DFT results

At the r2SCAN+rVV10 level, a Si atom (in C2H6Si; bonded to 2 C, and to 3 Rh of the surface) of reacted SiMe3Cl (split into C2H6Si (on Rh), CH3 (on Rh) and Cl (on Rh)) on bare Rh(111) slab (adsorbate coverage of 1.01 per nm²) (remark: other products may be lower) shows a length of the shortest silicon–carbon bond of 1.88 Å, a length of the longest silicon–carbon bond of 1.89 Å, a shortest Si(adsorbate)–Rh(surface) bond length of 2.28 Å, a d_max(Si–Rh) to the surface of 2.91 Å and a Δz above the uppermost heavy atom of the adsorbate-free surface of 2.0 Å. According to PBEsol on rescaled r2SCAN geometries, a pair of boron interstitials in copper (Cu) (Fm-3m, #225) (supercell, N_sites = 108) (remark: not checked against measurements; the lone B has another site of nearly the same energy; the interaction reaches far, so further shells and periodic images may matter; only an order of magnitude, with no vibrational entropy) has a log₁₀ K_pair at 100 °C (dilute-limit equilibrium ratio of pair concentration to the product of isolated-solute concentrations, all per host atom) of 5.7 and a log₁₀ K_pair at 400 °C (dilute-limit equilibrium ratio of pair concentration to the product of isolated-solute concentrations, all per host atom) of 3.5. At the r2SCAN level, LN (LiNbO3) (R3c, #161) (LiNbO3-type phase, stretched in the [10-1-1] direction under uniaxial stress conditions) shows an energy relative to the unstrained structure at 11.2% tensile strain of 39.9 meV/atom and an energy relative to the unstrained structure at 12.5% tensile strain of 45.7 meV/atom. According to scalar-relativistic PBE0, an isolated system of one neutral beryllium atom and one neutral yttrium atom (lowest-energy state found, with respect to the isolated atoms) (remark: not checked against measurements) has a V(r = 1.4 Å) of 7.898 eV, a V(r = 1.5 Å) of 5.692 eV, a V(r = 1.6 Å) of 4.146 eV, a V(r = 1.8 Å) of 2.057 eV, a V(r = 2 Å) of 0.583 eV and a V(r = 2.2 Å) of -0.241 eV. At the r2SCAN+rVV10 level, a top Ga atom (originally bonded to 6 F) on six-coordinated surface site of GaF3(01-12) (surface area of 2.01 nm² per cell) shows a Bader charge of the Ga atom of 2.22 e and a shortest gallium–surface bond length of 1.92 Å. At the RPBE level, Cu at the coincidence interface of Mo(110) with N-terminated TiN(111) (one solute atom per 0.98 nm², matched at 14:13 surface cells, rotated by 0.8°, TiN strained by 0.2% and -2.7%) (remark: the same calculation in r2SCAN missed its lab check; an idealized interface, with no sites tried inside the TiN; the fracture surfaces are metastable) shows a ΔW_sep per solute atom (Rice-Wang), solute on the Mo fracture surface, negative for embrittlement of -1.12 eV. At the PBE0-D3(BJ)//ωB97X-D3(BJ) level, gaseous SiF2 (name: silicon difluoride) (remark: this method's mean absolute error is over its lab check's limit) shows an EA_adiab of 0.45 eV. According to r2SCAN, Ir interstitial in hydrogenated amorphous silicon carbonitride (a-SiCN:H, 39 at.% H) (+2 charge state, Fermi level at the middle of the gap, averaged over supercells using the most stable site in each) (remark: not checked against measurements; the glass is a bond-switching model; the glass settled further in some cells) has a solution energy referenced to bulk Ir of 4.82 eV and a formation energy with μ_Ir set to the energy of an isolated Ir atom of -2.28 eV. At the r2SCAN+rVV10 level, GaN (wurtzite), Mg content 8.33% and Hf content 8.33% of cation sites ((0001) thin film under +2% biaxial strain, one quasirandom Ga40Mg4Hf4N48 supercell) shows an average effective coordination number of Ga of 4.0, a d_mean(Ga), bond length of 1.968 Å, an average effective coordination number of Mg of 4.0, a d_mean(Mg), bond length of 2.084 Å, an average effective coordination number of Hf of 4.0 and a d_mean(Hf), bond length of 2.058 Å. According to LAK on r2SCAN geometries, an In atom (bonded to 6 O at 2.12 to 2.42 Å) in a-InGaZnO4 (defect-free, melt-quenched sample 3) (remark: such values missed their lab check, which had only other elements; a learned potential made the glass) has a ¹¹⁵In C_Q of 91 MHz. At the HSE06-D3(BJ) on r2SCAN+rVV10 geometries level, one Xe atom on free-standing monolayer h-BN with a triangular nine-atom hole (six B and three N) whose 9 rim atoms each carry one H (remark: r2SCAN+rVV10 missed its lab check on the few such cases measured; partly strain, at r2SCAN+rVV10's lattice constant) shows a ΔE (free gas → permeation TS) of 0.36 eV and a diffusion barrier through the sheet, starting from the physisorption site of 0.60 eV. At the r2SCAN ΔSCF level, an In atom (neighbours O at 2.13, 2.22, 2.24, 2.27 and 2.48 Å; H at 1.74 Å; nearest metal Zn at 3.16 Å; 1.74 Å from the defect) at interstitial H (charge -1; as H on metal; nearest metals In at 1.7 Å, In at 3.1 Å, In at 3.3 Å, Ga at 3.6 Å and Zn at 3.7 Å) in amorphous 3:1:2 indium-gallium-zinc oxide (remark: not checked against measurements; a learned potential made the glass; usually not the lowest form at this charge; without the cell's charged background, about 0.2 eV higher per unit of positive charge) shows an In 3d core-level binding energy shift relative to the In average in the defect-free film of -0.21 eV. At the CCSD(T)//ωB97X-D3(BJ) level, the gas-phase dissociative electron attachment e⁻ + BMe(NMe2) → BMe + NMe2⁻ (remark: not checked against measurements) shows an Eth (thermochemical, 0 K) of 3.54 eV. At the r2SCAN-D4//ωB97X-D3(BJ) level, the gas-phase ion-pair formation e⁻ + SeO2(OH) → SeO(OH)⁺ + O⁻ + e⁻ (remark: not checked against measurements) shows an Eth (thermochemical, 0 K) of 10.35 eV. At the r2SCAN + Landauer transport level, the C11b MoSi2(110) / 2 atomic planes of rock-salt TiN(001) / C11b MoSi2(110) junction (bottom/middle/top, surface cell ratio 6:12:6, ε_max = 2.5%, in-plane rotation of close-packed rows between adjacent crystals 3° (lower interface), 3° (upper interface)) (remark: this method missed its lab check on sharp joins of pure metals; an idealized interface; sensitive to the cell, as the crystal has few channels) shows an ASR (area-specific resistance) of 8.66 fΩ m², an average reflection probability R of 48.9 % and a Landauer conductance per unit area of 0.05650 ×10¹⁵ S/m². At the PBE0-D3(BJ) on r2SCAN+rVV10 geometries level, the reaction Si-O + HF → Si-F + H-O of one molecule with one Si-O bond in amorphous SiOₓ with x = 1.5 (modelled as Si44O66) (at one 1.63 Å bond picked as typical, with the attacked Si bonded to 3 O and 1 Si, and the leaving O to 2 Si at an angle of 146° to the bond) (remark: not checked against measurements; the glass is a bond-switching model) shows a reactant complex energy with respect to the isolated molecule and the empty glass of -0.33 eV. At the B2GP-PLYP-D3(BJ)//ωB97X-D3(BJ) level, the gas-phase ion-pair formation e⁻ + SiCl3(dmae) → SiCl2(dmae)⁺ + Cl⁻ + e⁻ (dmae: 2-dimethylaminoethoxo) (remark: not checked against measurements) shows an Eth (thermochemical, 0 K) of 5.69 eV. At the transition-state theory on ωB97M-V//PBE0-D3(BJ) with Lindemann falloff level, the gas-phase reaction SiI3OH → SiI2O + HI (remark: this method missed its lab check on main-group rates; the saddle lies below the separated products) shows a log10 of the first-order rate constant in s⁻¹ at 300 °C under 100 Pa of N2 of -8.0. At the r2SCAN with spin–orbit coupling level, Lu2NiSn6 (Cmmm, #65) (after r2SCAN structural relaxation, unit cell with a < c < b) shows a Sharvin conductance per unit area through the (001) plane of 0.426 ×10¹⁵ S/m², a Sharvin conductance per unit area through the (100) plane of 0.493 ×10¹⁵ S/m², a Sharvin conductance per unit area through the (010) plane of 0.226 ×10¹⁵ S/m², a Sharvin conductance per unit area through the (110) plane of 0.487 ×10¹⁵ S/m², a Sharvin conductance per unit area through the (101) plane of 0.445 ×10¹⁵ S/m² and a Sharvin conductance per unit area through the (011) plane of 0.422 ×10¹⁵ S/m². At the harmonic transition-state theory on optB88-vdW//rev-vdW-DF2 level, the surface reaction W(CH3)6* + H* → W(CH3)5* + CH4* on the Si-terminated (112) surface of tetragonal WSi2 (remark: the same calculation in rev-vdW-DF2 missed its lab check on barriers) shows a lg(kf/s⁻¹) at 200 °C, site-normalised, unit coverages of 1.5, a lg(kf/s⁻¹) at 300 °C, site-normalised, unit coverages of 3.3, a lg(kf/s⁻¹) at 400 °C, site-normalised, unit coverages of 4.6 and a log10 of the reverse rate constant in s⁻¹ at 300 °C, per site at unit coverages of -5.1. At the RPBE ΔSCF on r2SCAN+rVV10 geometries level, a B atom (in B2H5; bonded to 3 H and B, and to 3 Mo of the surface) of reacted B2H6 (split into B2H5 (on Mo) and H (on Mo)) on bare Mo(110) slab (adsorbate coverage of 0.89 per nm²) (remark: its lab check passed, but had no case like this; other products may be lower) shows a B 1s binding energy (referenced to the Fermi level, calibrated to one measured line) of 189.47 eV. At the LAK on r2SCAN geometries level, an O atom (bonded to 1 In, 1 Ga and 1 Zn; 2.89 Å from the defect) at an O vacancy (charge 0; the missing O was bonded to 1 In, 1 Ga and 1 Zn; nearest metals Ga at 1.4 Å, In at 1.8 Å, Zn at 2.0 Å, In at 3.6 Å and In at 3.8 Å) in amorphous 2:1:1 indium-gallium-zinc oxide (remark: such values missed their lab check; a learned potential made the glass) shows an electric quadrupole coupling constant C_Q of the O-17 nucleus of 5.39 MHz. According to HSE06 ΔSCF on r2SCAN+rVV10 geometries, a surface Si atom (bonded to 3 Si, and to W of the adsorbate; 0.3 Å below the adsorbate-free surface's top heavy atom) beside reacted WOCl4 (split into Cl2OW (on Si) and 2 × Cl (on Si)) on clean Si(100)-p(2×2) with buckled dimers (adsorbate coverage of 0.85 per nm²) (remark: its lab check passed, but had no case like this; other products may be lower) has a Si 2p3/2 BE (vs. E_vac of the adsorbate-free surface, one-point calibration to experiment) of 104.44 eV and a Si 2p3/2 CLS relative to the substrate component of 0.15 eV. At the optB88-vdW//rev-vdW-DF2 level, the (101) surface of TiSi2 (Fddd) (axes: 4.8 × 8.3 × 8.5 Å) (remark: not checked against measurements) shows a vacuum work function of 4.43 eV. In the lab, TiSi2 (Fddd) shows a work function of 4.53 eV (photoemission in ultrahigh vacuum). At the r2SCAN level, Si on Zn's site in zinc-blende ZnSe (F-43m) shows a no. of unpaired e⁻ (charge +2) of 0.0, a no. of unpaired e⁻ (charge +1) of 1, a no. of unpaired e⁻ (charge 0) of 0.0 and a m_loc(Si), q = +1, PAW-sphere projection of 0.20 μ_B. According to RPBE-D3//r2SCAN+rVV10, SiMe2Cl2 adsorbed on α-quartz SiO2(0001) with 9.7 geminal silanols per nm² (molecular adsorbate, areal density 0.70 nm⁻²) (remark: the same calculation in r2SCAN+rVV10 missed its lab check) has an adsorption energy (negative if bound) of -0.33 eV. At the HSE06 level, the vacancy–vacancy complex (V_{O}–V_{O}) in α-aluminium oxide (R-3c, #167) (charge -1, spin 1/2, about Ci symmetry, nucleus: Al with 6 O at 1.84 to 1.98 Å, 5.52 Å from the atom with the most spin, mean of 2 alike) (remark: the isotropic part lacks core polarization) shows a ²⁷Al Fermi contact coupling A_iso of 16.1 MHz and a ²⁷Al dipolar hyperfine coupling b (A∥ = a_iso + 2b) of 0.65 MHz. According to r2SCAN-D4//ωB97X-D3(BJ), the gas-phase dissociative electron attachment e⁻ + AlMe(NMe2)2 → Al(NMe2)2 + CH3⁻ (remark: not checked against measurements) has an Eth (thermochemical, 0 K) of 3.43 eV. At the HSE06 level, a monovacancy (V_{C}) in diamond (carbon) (charge +1, spin 1/2, about C2v symmetry, nucleus: C with 4 C at 1.54 to 1.56 Å, 2.42 Å from the atom with the most spin, mean of 4 alike) shows an A(¹³C) principal value (smallest in magnitude) of 20.7 MHz, an intermediate-magnitude principal value of the ¹³C hyperfine tensor of 21.1 MHz, a largest-magnitude principal component of the carbon-13 HFC tensor of 32.2 MHz and a core-polarization contribution to the ¹³C isotropic hyperfine coupling constant of -3.58 MHz. According to r2SCAN+rVV10, a slab model of the monoclinic HfO2 (110) surface (P21/c, free-standing, 8 cation layers) (both in-plane lattice parameters strained by +1.5%, bare faces) (remark: not checked against measurements) has an effective coordination number in cation layer 1 from the surface, averaged over both faces of 5.3, an effective coordination number in cation layer 2 from the surface, averaged over both faces of 6.4, an effective coordination number in cation layer 3 from the surface, averaged over both faces of 6.6 and an effective coordination number in cation layer 4 from the surface, averaged over both faces of 6.7. At the PBE0-D3(BJ)//ωB97X-D3(BJ) level, the gas-phase DEA reaction ZrOCl2 + e⁻ → ZrCl2⁻ + O (remark: not checked against measurements) shows an Eth (thermochemical, 0 K) of 6.10 eV. At the HISS level, nitrogen substituting for oxygen in amorphous indium gallium zinc oxide (In:Ga:Zn = 1:1:4) (at the oxygen site bound to zinc at 1.90 and 1.91 Å and to indium at 2.07 Å before defect formation) (remark: a learned potential made the glass; not checked against measurements, and a related check on crystals missed; a single hole may be bound too weakly; one site in one model; may include the glass's own relaxation; includes a lasting rearrangement of the glass) shows an effective electron–electron correlation energy U of 0.75 eV.